DFT results

MACE-MPA-0 (machine-learned potential) predicts that CdPd₇ [#225] (+2.4% axial strain in the [110] direction) has a mean atomic volume of 16 Å³ per atom.
EAM (force field) predicts that Pt₃NiTa₆ [#38] (biaxial ε_∥ = -1.5%, (100) plane) has an E(ε) − E(0) of 6.584 meV atom⁻¹ and a mean biaxial stress (tension positive) of -4.293 GPa.
r2SCAN predicts that In₂P₂S₂Te₅Se [#1] (-0.5% axial strain in the [010] direction) has a mean atomic volume of 33 Å³ per atom.
TPSS gives PtTi₃N [#221] a ΔE_f of -1.2 eV atom⁻¹.
r²SCAN+D3(BJ)+SOC gives ordered Hf₀.₅Ti₀.₅Se₂ [#10] (under an applied pressure of 1 GPa) a mean atomic volume of 23 Å³ per atom.
PBEsol predicts that Rb3K2AgSb2 [R-3m] (remark: doubtful) has a harmonic mean of the directional hole effective masses of 0.976 mₑ.
LDA gives B₂NP [#160] (biaxial ε_∥ = +0.75%, (0001) plane) a theoretical band gap of 0.4 eV.
MACE-MPA-0 (machine-learned potential) gives HfZnCu₂Se₄ [#121] a softest optical mode frequency at q = 0 (negative if unstable) of 44.02 cm-1.
mBEEF predicts that BaRh3B2 [P6/mmm] (+2% biaxial strain in the (0001) plane) has a mean atomic volume of 14 Å³ per atom.
MACE-MPA-0 (machine-learned potential) predicts that MoTi₄ [#166] has a mean atomic volume of 17 Å³ per atom.
HSE06 gives MgTiPt6 [P4/mmm] an average DOS within approximately ±0.2 eV of the Fermi level of 0.511 states/eV per atom, a Hill-averaged shear modulus G_H of 103.1 GPa, a Hill-averaged Young's modulus of 269.6 GPa, a single-crystal elastic constant C11 of 341.4 GPa, a single-crystal elastic constant C12 of 178.6 GPa and a single-crystal elastic constant C13 of 181.5 GPa.
HSE06 predicts that 1T-germanium(II) iodide has a theoretical band gap of 2.6 eV. When it is measured, the band gap is 2.59 eV (optical measurement).
MACE-MPA-0 (machine-learned potential) gives NiWSi₂ [#8] a Hill-averaged shear modulus G_H of 56.01 GPa, a Hill-averaged Young's modulus of 152.8 GPa, a ν (Hill average) of 0.364, a longitudinal wave velocity of the polycrystalline aggregate of 5.220 km s⁻¹, a speed of sound (shear waves, polycrystal) of 2.410 km s⁻¹ and a Debye temperature from elastic constants of 345.0 K.
r2SCAN gives Ni₂S [#63] (lattice parameters set to Ni₂Se values) an average DOS within approximately ±0.2 eV of the Fermi level of 0.926 states/eV per atom.
r²SCAN+D3(BJ) predicts that Ga₃InTe₂S₂ [#156] ([1-100]–[11-20] shear strain: +3.38%) (remark: without LO-TO splitting) has a highest-frequency Γ mode without LO–TO splitting of 304 cm-1.
HSE06 predicts that AlInSc₂N₄ [#12] (-2.4% axial strain in the [100] direction) has a theoretical band gap of 2.7 eV.